First-principles data

DFT-LDA run on powellite (calcium molybdate) finished: volume = 12 A^3/atom; vs lab value: volume 12.99 Å³/atom (298 K, diffraction)